According to r2SCAN+rVV10, C22H28MnN4O6 (space group P-1) has a volume of 8.7 Å³ per atom.

According to DFT (r2SCAN), MgSnP14 (space group Pnma, no. 62) has a volume of 22.5 Å³ per atom.

At the r2SCAN+rVV10 level, Ca4SnSe5 (space group C2/m, no. 12) shows a volume of 26.2 Å³ per atom.

According to DFT (r2SCAN), Nb2FePtSn2 (space group I-42d) has a volume of 18.9 Å³ per atom.

At the r2SCAN+U level, CoCrF6 (space group P-1) shows a volume of 11.6 Å³ per atom.

In experiments on Sc6FeSb2 (P-62m), the volume is 21.81 Å³/atom (diffraction). According to DFT (r2SCAN), Sc6FeSb2 (space group P-62m, no. 189) has a volume of 22.2 Å³ per atom.

At the DFT (r2SCAN) level, YVRh2Sb2 (space group Pmn21, no. 31) shows a volume of 20.5 Å³ per atom.

At the r2SCAN+rVV10 level, SbSeCl (space group Pnma) shows a volume of 26.2 Å³ per atom.

According to r2SCAN+rVV10, Cs2KNpCl6 (space group R-3m, no. 166) has a volume of 35.9 Å³ per atom.

According to r2SCAN+rVV10, Sc4BiSb3 (space group I4/mmm, no. 139) has a volume of 25.6 Å³ per atom.

According to r2SCAN+rVV10, YBi3Se6 (space group P21/m, no. 11) has a volume of 28.3 Å³ per atom.

According to DFT (r2SCAN), Li4TlF7 (space group F-43m) has a volume of 13.3 Å³ per atom.